crystal	symmetry	system	theory	remark	result	measured
TaCs₃O₂S₂	Imm2, no. 44	-	r2SCAN meta-GGA	-	mean electronic relative permittivity 2.841; long-wavelength refractive index (mean over directions) 1.686	-
ZrAs₂O₆F₂	P3̄m1, no. 164	-	GAM	-	mean electronic relative permittivity 2.968; long-wavelength refractive index (mean over directions) 1.723; birefringence (extraordinary less ordinary index) -0.194	-
Cs3SeO4F	P-43m	-	HLE16	-	mean electronic relative permittivity 2.061; long-wavelength refractive index (mean over directions) 1.435; birefringence (extraordinary less ordinary index) 0.000	-
AgCuAl2Te4	I-4	+3% biaxial strain in the (100) plane	DFT (PBEsol)	doubtful	mean electronic relative permittivity 10.01; long-wavelength refractive index (mean over directions) 3.163	-
ordered Mo₀.₇₅W₀.₂₅O₃	Pm, no. 6	-	DFT (PBEsol)	doubtful	mean electronic relative permittivity 6.036; long-wavelength refractive index (mean over directions) 2.457	-
ordered LiIn₀.₅Al₀.₅Se₂	I4̄, no. 82	-	EV93	-	mean electronic relative permittivity 4.943; long-wavelength refractive index (mean over directions) 2.223; birefringence (extraordinary less ordinary index) 0.065	-
AlPdZrLi	F4̄3m, no. 216	-	DFT (PBEsol)	doubtful	mean electronic relative permittivity 21.51; mean lattice thermal conductivity at 300 K 12.62 W/(m K); mean lattice thermal conductivity at 300 K with a single isotope of each element 13.44 W/(m K); long-wavelength refractive index (mean over directions) 4.638	-
Na4ZnAsP	R3m	-	DFT (PBEsol)	doubtful	mean electronic relative permittivity 6.101; long-wavelength refractive index (mean over directions) 2.470	-
ordered Mg₀.₅Zn₀.₅Hf₀.₅Ti₀.₅N₂	P2/m, no. 10	(001) biaxial strain, ε = -1.2%	r2SCAN meta-GGA	doubtful	mean electronic relative permittivity 9.488; long-wavelength refractive index (mean over directions) 3.080	-
Ba2Sr2Ti2Se7S	P1	-	DFT (PBEsol)	-	mean electronic relative permittivity 6.417; long-wavelength refractive index (mean over directions) 2.533	-
KCl	Cmcm	-	r2SCAN meta-GGA	-	mean electronic relative permittivity 1.968; long-wavelength refractive index (mean over directions) 1.403	KCl (NaCl type, Fm-3m): electronic permittivity 2.1 (infrared reflectivity oscillator fit); KCl (sylvite): refractive index 1.49 (infrared window)
LiGeNO	Pmmn	-	DFT-LDA	-	mean electronic relative permittivity 5.043; long-wavelength refractive index (mean over directions) 2.246	-
MgGeP2	I-42d	-	DFT (PBEsol)	doubtful	mean electronic relative permittivity 9.734; long-wavelength refractive index (mean over directions) 3.120	-
NaRbTeBr₆	P312, no. 149	-	r2SCAN meta-GGA	-	mean electronic relative permittivity 3.187; long-wavelength refractive index (mean over directions) 1.785; birefringence (extraordinary less ordinary index) -0.087	-
Ca3Zn3BiSb2H3	R3	-	r2SCAN meta-GGA	-	mean electronic relative permittivity 11.13; long-wavelength refractive index (mean over directions) 3.336	-
RhLaF₆	R3̄, no. 148	-	N12	-	mean electronic relative permittivity 2.687; long-wavelength refractive index (mean over directions) 1.639	-
chalcopyrite magnesium silicon diphosphide	-	-1% axial strain in the [110] direction	DFT (PBEsol)	doubtful	mean electronic relative permittivity 8.872; long-wavelength refractive index (mean over directions) 2.979	unstrained MgSiP2 (I-42d): electronic permittivity 7.622 (single crystal, along c, ellipsometry)
PdRb₂Se₂	Immm, no. 71	-	r2SCAN meta-GGA	-	mean electronic relative permittivity 5.668; long-wavelength refractive index (mean over directions) 2.381	-
AlInN2	P-4m2	-	PBEsol+D4	doubtful	mean electronic relative permittivity 6.252; long-wavelength refractive index (mean over directions) 2.500	-
Ag₂RbH₂F	I4/mmm, no. 139	-	DFT-LDA	doubtful	mean electronic relative permittivity 9.512; long-wavelength refractive index (mean over directions) 3.084	-
Al₂InPAs₂	I4̄m2, no. 119	-	DFT (PBEsol)	doubtful	mean electronic relative permittivity 10.49; mean lattice thermal conductivity at 300 K 17.14 W/(m K); lattice thermal conductivity across the c axis at 300 K 20.00 W/(m K); mean lattice thermal conductivity at 300 K with a single isotope of each element 17.17 W/(m K); long-wavelength refractive index (mean over directions) 3.238	-
Rb2PdTe2	Immm	-	r2SCAN meta-GGA	doubtful	mean electronic relative permittivity 6.592; long-wavelength refractive index (mean over directions) 2.567	-
NaKCs₂OAt₂	Immm, no. 71	-	AM05	-	mean electronic relative permittivity 3.438; long-wavelength refractive index (mean over directions) 1.854	-
CsSiH₂	C2, no. 5	-	r2SCAN meta-GGA	-	mean electronic relative permittivity 3.163; long-wavelength refractive index (mean over directions) 1.778	-